Computed values

SrCu2N2 (space group P2/m) by GGA-PBEsol -> E$_{form}$ 0.15 eV/atom
orthorhombic Hf1 O8 Si1 Ti1 Zr1 (space group Imm2) by LAK (remark: doubtful: it includes the strain energy of another functional's geometry) -> E$_{form}$ -3.37 eV/atom
ScB2N3 (space group C2/m) by GGA-PBE -> E$_{form}$ -1.10 eV/atom
orthorhombic B4 Nb1 Zr1 (space group Immm) by GGA-PBEsol -> E$_{form}$ -0.95 eV/atom
rhombohedral Mo1 Se1 Te1 (space group R3m), two-dimensional structure, 1 layer by GGA-PBEsol (remark: doubtful: it includes the strain energy of another functional's geometry) -> E$_{form}$ -0.47 eV/atom
monoclinic As4 Nb1 Ta1 (space group Cm) by LDA (remark: doubtful: it includes the strain energy of another functional's geometry) -> E$_{form}$ -0.56 eV/atom
pyrite PdSe$_2$ by LDA (remark: doubtful: it includes the strain energy of another functional's geometry) -> E$_{form}$ -0.31 eV/atom
tetragonal Rh1 Ti2 Zn5 (space group I4/mmm) by LAK (remark: doubtful: it includes the strain energy of another functional's geometry) -> E$_{form}$ -0.23 eV/atom
orthorhombic Si2 Ta1 Y1 (space group Pmc2$_1$) by GGA-PBE (remark: doubtful: it includes the strain energy of another functional's geometry) -> E$_{form}$ -0.53 eV/atom
Br1 C4 I3 Y4, two-dimensional structure by GGA-PBEsol -> E$_{form}$ -1.07 eV/atom
NaI3O8 (space group P-4) by GGA-PBE -> E$_{form}$ -0.56 eV/atom
B1 MgS by PET-OMAD-S (machine-learned potential) -> E$_{form}$ -1.50 eV/atom; vs expt.: formation enthalpy = -346 kJ/mol, or -1.793 eV/atom (298.15 K)
orthorhombic Al1 Nb1 O4 (space group Cmc2$_1$) by r²SCAN+rVV10 -> E$_{form}$ -2.90 eV/atom
trigonal Al1 P2 Sc1 (space group P3m1) by PET-OMat-S+D3(BJ) (machine-learned potential) -> E$_{form}$ -0.68 eV/atom
RhGe (space group Pnma) by rev-vdW-DF2 (remark: doubtful: it includes the strain energy of another functional's geometry) -> E$_{form}$ -0.54 eV/atom; vs expt.: formation enthalpy = -113.8 kJ/mol (direct synthesis calorimetry)
cubic Fe4 Ge1 O8 Zn1 (space group F$\bar{4}$3m) by GGA-PBEsol -> E$_{form}$ -1.31 eV/atom
orthorhombic C1 Ge1 Si2 (space group Pmn2$_1$) by r²SCAN (remark: doubtful: it includes the strain energy of another functional's geometry) -> E$_{form}$ 0.17 eV/atom
trigonal Ge2 S5 Sc2 (space group P$\bar{3}$m1), two-dimensional structure, 1 layer by LDA -> E$_{form}$ -1.28 eV/atom
monoclinic As1 In3 N1 P1 (space group Cm) by GGA-PBE -> E$_{form}$ -0.03 eV/atom
trigonal S4 Se1 Sn4 Te3 (space group P3m1), two-dimensional structure, 1 layer by r²SCAN+D3(BJ) (remark: doubtful: it includes the strain energy of another functional's geometry) -> E$_{form}$ -0.25 eV/atom
orthorhombic Ge4 Si4 Ti1 Zr3 (space group C222) by r²SCAN -> E$_{form}$ -0.49 eV/atom
rhombohedral Al3 As4 Ga2 Sb1 (space group R3m) by PET-OMat-S (machine-learned potential) -> E$_{form}$ -0.33 eV/atom
CrAu4 (space group I4/m) by GGA-PBE -> E$_{form}$ 0.03 eV/atom
tetragonal C1 N2 Nb3 (space group I4/mmm) by GGA-PBE (remark: doubtful: it includes the strain energy of another functional's geometry) -> E$_{form}$ -0.91 eV/atom
orthorhombic Mo1 Si6 W2 (space group C222) by GGA-PBE (remark: doubtful: it includes the strain energy of another functional's geometry) -> E$_{form}$ -0.34 eV/atom
Sb2S3 (space group Pnma) by LDA (remark: doubtful: it includes the strain energy of another functional's geometry) -> E$_{form}$ -0.34 eV/atom; vs expt.: formation enthalpy = -36 kcal/mol (298 K)
NbGe2 (space group P6222) by SCAN (remark: doubtful: it includes the strain energy of another functional's geometry) -> E$_{form}$ -0.40 eV/atom; vs expt.: formation enthalpy = -87.1 kJ/mol (hexagonal, 298 K, derived from disproportionation temperature and thermodynamic data)
orthorhombic C5 Hf1 Nb2 Ta2 (space group Imm2) by r²SCAN -> E$_{form}$ -0.82 eV/atom
monoclinic Cd6 S1 Se2 Te3 (space group Cm) by SevenNet-l3i5 (machine-learned potential) -> E$_{form}$ -0.53 eV/atom
baddeleyite-type HfO$_2$ by GGA-PBE -> E$_{form}$ -3.57 eV/atom; vs expt.: formation enthalpy = -1145 kJ/mol (298 K, Barin thermochemical tables)
tetragonal Co1 Fe1 Ni1 (space group I4mm) by GGA-PBE -> E$_{form}$ 0.00 eV/atom
monoclinic Cd4 S3 Te3 Zn2 (space group C2) by GGA-PBEsol -> E$_{form}$ -0.50 eV/atom